DFT results

In the lab, unstrained WIr3 (P63/mmc) shows a volume of 14.35 Å³/atom (diffraction). Within r2SCAN, D019 WIr3 (biaxially strained by -0.8% in the (11-20) plane) is found to have a V/N of 14.4 Å³/atom.